- Mg2Ga3AlO8 (R3m): DFT (r2SCAN) V/N 10.1 A^3/atom
- ZrNbMoP3 (R3), on the lattice of TaNbMoP3: DFT (r2SCAN) average nearest-neighbour interatomic distance 2.487 angstrom, mean bond length between the Zr site and its 6 nearest neighbours 2.533 angstrom
- WMo2Se2Te4 (P3m1), +2% biaxial strain in the (0001) plane: r²SCAN+rVV10 energy difference ΔE with respect to the unstrained lattice 10.37 meV atom⁻¹, average in-plane stress (tensile positive) 3.274 GPa
- Mg2SSe (P-4m2): DFT (r2SCAN) V/N 24.3 A^3/atom
- inverse Heusler Fe2NiSi: DFT (r2SCAN) total magnetic moment per atom 1.35 μB per atom; vs observed: saturation moment per atom = 1.025 μB (inverse Heusler, Hg2CuTi type, SQUID magnetometry)
- rhombohedral Al4C3 (R-3m), -2.4% uniaxial strain along [11-20]: TASK computed minimum direct band gap 2.564 eV
- CuAuSn (F-43m): PET-OMAD-S (machine-learned potential) arithmetic mean of the Voigt and Reuss shear moduli 12.43 GPa, Hill Young's modulus EH 35.81 GPa, c11 116.3 GPa, c12 91.36 GPa, c44 12.40 GPa, νH 0.440
- Ta4W2Ti3 (P-3m1), on the lattice of Ta4W2Mo3: DFT (r2SCAN) average nearest-neighbour interatomic distance 2.743 angstrom, Ti-site bond distance averaged over the first neighbor shell 2.930 angstrom
- Y2Zr2Ir4AlGa (C222): hybrid DFT (HSE06) computed band gap 0.00 eV
- hexagonal VB2, -1.5% uniaxial strain along [0001]: DFT (r2SCAN) mean lateral strain ε_lat 0.232 %
- AlNbO4 (P2/c), +1% biaxial strain in the (100) plane: DFT (PBEsol) energy difference ΔE with respect to the unstrained lattice 1.767 meV atom⁻¹, average in-plane stress (tensile positive) 2.838 GPa
- ZnGa2SeSTe2 (P1), -3% biaxial strain in the (100) plane: hybrid DFT (HSE06) computed band gap 2.18 eV
- Sc6Si2Te3Se (C2): PET-MAD-S 1.6 (machine-learned potential) bulk modulus 64 GPa
- YSc2GaN4 (Pm): QSGW computed minimum direct band gap 3.236 eV
- Cs2MgH4 (I4/mmm), -2.4% biaxial strain in the (100) plane: DFT (PBEsol) V/N 18.0 A^3/atom; vs observed: unstrained Cs2MgH4 (Pnma): volume = 23.59 Å³/atom (diffraction)
- Ba2Au2Ag2Sn3Ge (C2): DFT (r2SCAN) DOS near EF (about ±0.4 eV) 0.355 states/eV per atom, arithmetic mean of the Voigt and Reuss shear moduli 28.28 GPa, Hill Young's modulus EH 73.41 GPa, highest phonon frequency at q = 0 for the cell used in the calculation 189.0 cm^-1, νH 0.298, polycrystalline longitudinal elastic wave velocity vl 3.408 km/s
- Ba2CrTeO6 (Fm-3m): DFT (PBEsol) DOS near EF (about ±0.2 eV) 0.563 states/eV per atom, maximum atom-resolved spin moment 1.812 μB
- ZrTa2Rh9 (P-3m1), -2% uniaxial strain along [11-20]: DFT (r2SCAN) DOS near EF (about ±0.4 eV) 0.624 states/eV per atom, energy difference ΔE with respect to the unstrained lattice 7.925 meV atom⁻¹, σ (uniaxial, tension positive) -8.838 GPa
- Cs3TlF4 (R3m), -1% biaxial strain in the (0001) plane: DFT (PBEsol) computed band gap 4.01 eV
- VAu4 (I4/mmm), -1.5% biaxial strain in the (001) plane: DFT (PBEsol) DOS near EF (about ±0.2 eV) 0.603 states/eV per atom, energy difference ΔE with respect to the unstrained lattice 3.164 meV atom⁻¹, average in-plane stress (tensile positive) -1.914 GPa
- YPd2ZnGa2 (P-3m1): WC DOS near EF (about ±0.2 eV) 0.426 states/eV per atom
- KNa2Au3SbP (R3m): WC V/N 24.6 A^3/atom
- SrCuGe (P63/mmc), -0.8% biaxial strain in the (11-20) plane: DFT (PBEsol) computed band gap 0.00 eV
- Cu3SbS4 (P-43m): DFT (r2SCAN) DOS near EF (about ±0.2 eV) 0.221 states/eV per atom
- Ta2Nb2AsN3 (Pmm2): MACE-MPA-0 (machine-learned potential) (remark: doubtful: it relaxed to a cell whose proportions differ from the given one's by over 8%) minimum optical phonon frequency ω_min at the Γ point (imaginary modes negative) 59.12 cm^-1
- CsCuTe (P63/mmc): PBEsol+U computed minimum direct band gap 0.874 eV
- WMo (Cmme): DFT (PBEsol) bulk modulus 302 GPa
- SnGe3 (R-3m), +3% uniaxial strain along [11-20]: DFT (r2SCAN) DOS near EF (about ±0.2 eV) 0.042 states/eV per atom, energy difference ΔE with respect to the unstrained lattice 7.159 meV atom⁻¹, σ (uniaxial, tension positive) 2.904 GPa
- Nb2Pt (I4/mcm), -1.6% biaxial strain in the (001) plane: HISS+SOC DOS near EF (about ±0.2 eV) 0.566 states/eV per atom, energy difference ΔE with respect to the unstrained lattice 14.88 meV atom⁻¹, average in-plane stress (tensile positive) -8.711 GPa
- ScPdCuZn (F-43m): hybrid DFT (HSE06) computed band gap 0.00 eV
- RbCuTe (P-6m2), on the lattice of KCuTe: DFT (PBEsol) computed band gap 0.71 eV
- CsRbLu2O4 (P-6m2): MACE-MPA-0 (machine-learned potential) c44 32.42 GPa, νH 0.254, polycrystalline longitudinal elastic wave velocity vl 4.480 km/s, aggregate shear-wave velocity VS 2.571 km/s, Debye temperature ΘD from the average sound velocity 329.1 K